Computed values

[DFT-LDA] beta-Ga2Se3 [Cc], -0.8% biaxial strain in the (001) plane: calculated band gap = 0.99 eV; vs experiment: unstrained Ga2Se3 (β, Cc): band gap 1.98 eV (300 K, indirect, optical absorption)
[HSE06 hybrid DFT] Y2Ni2GeSi [P-6m2]: calculated band gap = 0.00 eV
[SCAN+rVV10] Sn2TiSe4Te2 [C2/m]: calculated band gap = 0.00 eV
[DFT-LDA] chromium(III) phosphide [Cmcm]: calculated band gap = 0.00 eV
[DD-RSH-CAM] zinc monoselenide: calculated band gap = 2.98 eV; vs experiment: band gap 2.8 eV (cubic)
[DD-r2SCANH] Si4Se5SO2 [C2]: calculated band gap = 4.23 eV
[r2SCAN meta-GGA] CaZn2As2 [P-3m1], -1% equibiaxial strain in (0001): calculated band gap = 1.00 eV
[HSE12s+SOC] Nb5Hf [C2/m]: calculated band gap = 0.00 eV
[vdW-DF3-opt2] SrLaAu2P2 [P-3m1], at the lattice parameters of SrLaPt2P2: calculated band gap = 0.00 eV
[HSE06 hybrid DFT] Ti2PdAu3 [P4mm], at the lattice parameters of Zr2PdAu3: calculated band gap = 0.00 eV
[GW (G0W0@r2SCAN)] ordered Mg0.25Zn0.75S [P3m1]: calculated band gap = 3.82 eV; vs experiment: Mg0.25Zn0.75S (alloy, P63mc): band gap 3.95 eV (film, 300 K, optical transmission)
[DFT (PBEsol)] Al4PAs2Sb [R3m], +3% strain along [0001], no Poisson relaxation: calculated band gap = 0.31 eV
[WC] RbNaCdF6 [P312] (remark: doubtful: a missing or small moment may come from starting with too little spin, or none): calculated band gap = 0.00 eV
[DFT-LDA] LiAg3I4 [I-42m], +3% equibiaxial strain in (001): calculated band gap = 1.59 eV
[r2SCAN+D3(BJ)] CdMg4SSe4 [I-4m2]: calculated band gap = 2.65 eV
[DD-RSH-CAM] magnesium metasilicate [P2_1/m]: calculated band gap = 9.55 eV; vs experiment: MgSiO3 (enstatite, Pbca): band gap 8.8 eV (300 K, normal-incidence specular reflectance)
[HSE06 hybrid DFT] Sn4SSeTe2 [Pm], at the lattice parameters of Ge4SSeTe2: calculated band gap = 0.00 eV
[HSE06 hybrid DFT] MgS [P42/mnm], on the lattice of MgSe: calculated band gap = 3.83 eV
[optB86b-vdW] Ti2SnS5Se [P3m1], at the lattice parameters of Hf2SnS5Se (remark: doubtful: the gap is so narrow that the bands may be crossed or inverted): calculated band gap = 0.12 eV
[r2SCAN meta-GGA] Ba4PoTe3 [Pm-3m], +2.4% equibiaxial strain in (001): calculated band gap = 1.97 eV
[HSE06 hybrid DFT] LuAs2P [Pm], at the lattice parameters of LaAs2P (remark: doubtful): calculated band gap = 0.34 eV
[DFT-LDA] Y4In3GaSe2 [Pm], +1.6% strain applied along the [010] axis: calculated band gap = 0.00 eV
[r2SCAN meta-GGA] Cs2NiBr5 [I4mm]: calculated band gap = 0.58 eV
[r2SCAN meta-GGA] Ca3Pd6Sn2Pb [C2/m]: calculated band gap = 0.00 eV
[r2SCAN meta-GGA] ordered Ga0.75Al0.25N [P3m1], -1.2% equibiaxial strain in (0001): calculated band gap = 2.81 eV; vs experiment: Ga0.75Al0.25N (alloy, P63mc): band gap 3.95 eV (film, 106 nm, 300 K, spectroscopic ellipsometry)
[PBEsol+D3(BJ)] carborundum [Cmmm], +0.8% equibiaxial strain in (001): calculated band gap = 0.00 eV; vs experiment: unstrained SiC (hexagonal, P63mc): band gap 3.26 eV
[DFT (PBEsol)] HgZn2Te3 [P3m1], +3.6% shear deformation between [1-100] and [11-20]: calculated band gap = 0.16 eV
[r2SCAN meta-GGA] Sc2IrAg [Fm-3m]: calculated band gap = 0.00 eV
[DFT (PBEsol)] AgSbF6 [R-3]: calculated band gap = 1.57 eV
[HSE06 hybrid DFT] YZn2Ga2 [I4/mmm]: calculated band gap = 0.00 eV
[sX-LDA] rock-salt gallium mononitride, -1% strain applied along the [001] axis: calculated band gap = 1.56 eV; vs experiment: unstrained GaN (hexagonal, P63mc): band gap 3.4 eV
[HISS] ZrTi2W [P4/mmm]: calculated band gap = 0.00 eV